First-principles data

When BaFe2S4 in I4/m (-1.5% uniaxial strain along [001]) is calculated with PBE (remark: doubtful: the average over energy may be far from the value at the Fermi level itself, and can even change the other way), the DOS within ~0.2 eV of E_F is 0.621 states/eV per atom.
We ran PBE on AgCuGa in R3m and found that its avg. Fermi velocity v_F is 10.32 10⁵ m/s.
We ran HSE06@PBE on Al2SeS in P-6m2 (+4.5% biaxial strain in the (0001) plane, other dimensions held) and found that its calculated smallest valence-to-conduction band gap at the same k-point is 2.311 eV.
When Hg2STe in P-4m2 (-1% biaxial strain in the (001) plane) is calculated with PBEsol, the atomic volume is 29.6 Å3/atom.
We ran PET-OMat-S (machine-learned potential) on C2Si3 in R-3m and found that its atomic volume is 11.7 Å3/atom.
When Mg2CdZn3O6 in Cm is calculated with r2SCAN, the electron effective mass m* is 0.25 m0.
We ran PBEsol on ZrSi3O8 in Fmm2 (+1.5% biaxial strain in the (100) plane) (remark: doubtful) and found that its hole effective mass m_h* harmonically averaged over directions is 1.872 m0.
When BaMnGe2O7 in Cmcm is calculated with PBE+U, the atomic volume is 15.0 Å3/atom.
We ran PBEsol on β-NaS in P63/mmc (-0.5% equibiaxial strain in (0001)) and found that its strain energy is 0.463 meV/atom and its average in-plane stress (σ_xx + σ_yy)/2 (tensile > 0) is -0.385 GPa.
We ran SCAN on RuCoRh in P3m1 and found that its calculated E_g is 0.00 eV.
We ran PBE on GaAlSbBi in P3m1 ((0001) biaxial strain, ε_∥ = +1.5%, ε_⊥ = 0) (remark: without LO-TO splitting) and found that its maximum zone-center phonon frequency (no LO-TO splitting) is 291 cm^-1.
We ran r2SCAN on Ti2Ga in P63/mmc (pressurized to 7.5 GPa) (remark: without LO-TO splitting) and found that its maximum zone-center phonon frequency (no LO-TO splitting) is 325 cm^-1.
We ran PBE+D3(BJ) on AuBiBr4 in Cmmm and found that its atomic volume is 32.8 Å3/atom.
When Ca2BiTaO6 in P4/mmm is calculated with BLYP, the atomic volume is 15.8 Å3/atom.
When CrMoN2 in Pmm2 is calculated with PBEsol, the DOS within ~0.2 eV of E_F is 0.624 states/eV per atom.
When hcp Ni (pressurized to 4.5 GPa) is calculated with LDA, the DOS within ~0.2 eV of E_F is 1.882 states/eV per atom, the spin polarization P close to the Fermi level is -82.21 % and the maximum spin magnetic moment on a single atom is 0.611 μ_B. In the lab, Ni (fcc, Fm-3m) at ambient pressure shows an ordered moment of 0.6 μB (for Ni, 0 K, neutron diffraction).
We ran PBE on AuCu3-type ScGa3 (remark: doubtful) and found that its avg. Fermi velocity v_F is 6.375 10⁵ m/s.
We ran PBE on SrSnO3 in Imma (+0.75% equibiaxial strain in (001)) and found that its unit cell dimension a is 5.822 Å, its cell length b is 8.199 Å, its c-axis lattice parameter is 5.793 Å, its mass density is 6.109 g/cc, its average nearest-neighbor distance is 2.172 Å and its smallest first-neighbour distance of tin is 2.084 Å. As measured, unstrained SrSnO3 (perovskite, Pnma) has a density of 6.434 g/cm³ (from unit-cell volume).
We ran PBEsol on YScInN3 in P3m1 and found that its calculated E_g is 1.13 eV.
When InSn3 in Fm-3m (uniaxial strain ∥ [111]: +1.6%) is calculated with MACE-MPA-0 (machine-learned potential), the atomic volume is 27.6 Å3/atom.
We ran r2SCAN on MgYV2O6 in P21 and found that its calculated band gap on the k-point mesh, which may exceed the true gap (0 if below 0.1 eV) is 0.32 eV.
We ran PBE on Nb3NiZn in I4mm (uniaxial strain ∥ [100]: -1.6%) and found that its DOS within ~0.2 eV of E_F is 0.712 states/eV per atom, its strain energy is 1.656 meV/atom and its uniaxial normal stress (compression negative) is -1.919 GPa.
We ran PBE on L10 PdFe in P4/mmm and found that its magnetic moment is 1.64 μB/atom. In the lab, PdFe (alloy, Fm-3m) shows a saturation moment per atom of 1.685 μB (magnetic induction).
When BaPd2Bi2 in P4/mmm is calculated with PBEsol, the lowest optical phonon frequency at Γ (imaginary shown as negative) is 13.53 cm^-1.
When In4Te2SeS in P3m1 ((0001) biaxial strain, ε_∥ = +1.5%, ε_⊥ = 0) is calculated with PBE+D3(BJ), the strain energy is 2.481 meV/atom and the average in-plane stress (σ_xx + σ_yy)/2 (tensile > 0) is 1.074 GPa.
When YRe2SiC in Cmcm (uniaxial strain ∥ [100]: -0.75%) is calculated with PBEsol, the atomic volume is 15.2 Å3/atom.
When wurtzite BN (+3% equibiaxial strain in (0001)) is calculated with PBEsol (remark: without LO-TO splitting), the maximum zone-center phonon frequency (no LO-TO splitting) is 1083 cm^-1. Measurements on unstrained BN (hexagonal, P63/mmc) find a highest zone-centre phonon of 1370 cm⁻¹ (Lorentz oscillator parameters from literature infrared data).
When TiTaNbC3 in I4mm (uniaxial strain ∥ [110]: +1%) is calculated with PBE, the DOS within ~0.2 eV of E_F is 0.335 states/eV per atom, the strain energy is 1.936 meV/atom and the uniaxial normal stress (compression negative) is 5.852 GPa.
When CoCu in R-3m is calculated with revPBE, the atomic volume is 11.8 Å3/atom.
We ran PBE+D3(BJ) on BiVP2Br2 in P-6m2 and found that its formation energy from the elements is -0.35 eV/atom.
We ran r2SCAN on HfVNb2N4 in P2/m (-0.8% equibiaxial strain in (100)) and found that its calculated E_g is 0.00 eV.
We ran r2SCAN on ReTeMoO9 in Amm2 (remark: doubtful: it includes the strain energy of another functional's geometry) and found that its formation energy from the elements is -1.46 eV/atom.